Ba2H3I (P-3m1): calculated and measured properties

Lattice constant a: calculated: HSE06 4.499 Å; r²SCAN 4.507 Å | lab: 4.519 Å (single crystal, single-crystal X-ray diffraction)
Lattice constant c: calculated: HSE06 8.09 Å; r²SCAN 8.087 Å | lab: 8.118 Å (single crystal, single-crystal X-ray diffraction)